MACE-MPA-0 (machine-learned potential) predicts that KCrF3 (space group No. 140) (remark: doubtful: it relaxed to a cell whose proportions differ from the given one's by over 8%) has an average volume per atom of 15 Å³/atom. Experiment gives it a volume of 14.69 Å³/atom (diffraction).

r²SCAN+rVV10 gives LuScAl2O6 (space group No. 123) a theoretical Eg of 2.2 eV.

MACE-MPA-0 (machine-learned potential) gives Ca3Zn4As4 (space group No. 71) (remark: without LO-TO splitting) a maximum zone-center phonon frequency (no LO-TO splitting) of 239 1/cm.

r2SCAN meta-GGA gives CaMnO3 (space group Pnma) (spins alternating (010) planes) a ρ of 4.599 g/cm^3 and a mean NN distance of 1.984 Å.

DFT (PBEsol) gives PbZrO3 (space group No. 38) ([010] axis strained uniaxially by +1.5%) a lowest Γ-point phonon frequency excluding acoustic modes (imaginary reported as negative) of -70.66 1/cm.

HSE06@PBE predicts that a sheet of GeSb2Se2Te2 has a theoretical minimum direct band gap of 1.031 eV.

PET-OMat-S (machine-learned potential) predicts that Cu2AuSn (space group Fm-3m) (remark: without LO-TO splitting) has a maximum zone-center phonon frequency (no LO-TO splitting) of 150 1/cm.

SCAN gives MgSe (space group P63mc) (+3.6% shear strain between [11-20] and [1-100]) an electron band mass of 0.21 mₑ.

r2SCAN meta-GGA gives Ga3AlO6 (space group No. 146) an average volume per atom of 9 Å³/atom.

PBE+U gives TbFe3B4O12 (space group No. 5) an a-axis length of 7.543 Å, a unit-cell parameter b of 9.639 Å, a lattice parameter c of 6.118 Å and a ∠(a, c) of the conventional cell of 112.7 deg.

PET-OMat-S (machine-learned potential) predicts that MgSnN2 (space group No. 156) has a K0 of 111 GPa.

DFT (PBE) predicts that La2MnCoSi2 (space group No. 115) (under biaxial strain of +2% in the (001) plane, other dimensions fixed) has a DOS within ~0.2 eV of EF of 0.896 states/eV per atom, a spin polarization around the Fermi energy of -27.85 %, a largest local spin magnetic moment μ_spin of 0.906 μ_B, an E(ε) − E(0) of 9.670 meV per atom and a mean in-plane stress σ∥ (positive = tensile) of 3.809 GPa.

DFT-LDA predicts that rock-salt SnSe (space group No. 225) has a K0 of 59 GPa. In the lab, SnSe (GeS-type orthorhombic (Phase I), Pnma) shows a bulk modulus of 39.8 GPa (powder, 300 K, EOS fit to synchrotron XRD P-V data).

DFT (PBEsol) predicts that In5Al3N8 (space group No. 35) has a ρ of 5.936 g/cm^3, a mean NN distance of 2.015 Å, an a-axis length of 6.717 Å, a unit-cell parameter b of 6.724 Å, a lattice parameter c of 9.502 Å and a mean distance between the aluminum site and the 4 closest atoms of 1.929 Å.

DFT-LDA predicts that MoAs2 (space group No. 139) has a DOS within ~0.2 eV of EF of 0.677 states/eV per atom and a mean Fermi speed of 5.569 10⁵ m/s.

PET-OMat-S (machine-learned potential) gives HfO2 (space group P42/mnm) (on the lattice of TiO2) a lowest Γ-point phonon frequency excluding acoustic modes (imaginary reported as negative) of -189.5 1/cm.